Calculated properties

delta-TiH2 (Fm-3m) by rev-vdW-DF2 => mean atomic volume 7 Å³/atom [lab value: volume 7.25 Å³/atom (diffraction)]
ZrTa₇Si₈ (zirconium tantalum silicide) (Pmmm) by MACE-MPA-0 (machine-learned potential) => mean atomic volume 16 Å³/atom
rutile O₂Sn (P4₂/mnm), biaxially strained by -1.6% in the (001) plane by PBEsol => mean atomic volume 12 Å³/atom [lab value: unstrained O2Sn (P42/mnm): volume 11.92 Å³/atom (diffraction)]
HfVCN (R3m) by PBEsol => mean atomic volume 10 Å³/atom
alpha-SSn, biaxially strained by -3% in the (100) plane by rev-vdW-DF2 => mean atomic volume 24 Å³/atom [lab value: unstrained SSn (Pnma): volume 24.31 Å³/atom (diffraction)]
SrCeNiO₄ (strontium cerium nickel oxide) (I4mm) by PBE => mean atomic volume 13 Å³/atom
Hf4Zr2CN5 (Cm) by r2SCAN => mean atomic volume 12 Å³/atom
AsGa₄P₂Sb (Amm2), uniaxially strained by +3% along [100] by GFN1-xTB (tight binding) => mean atomic volume 25 Å³/atom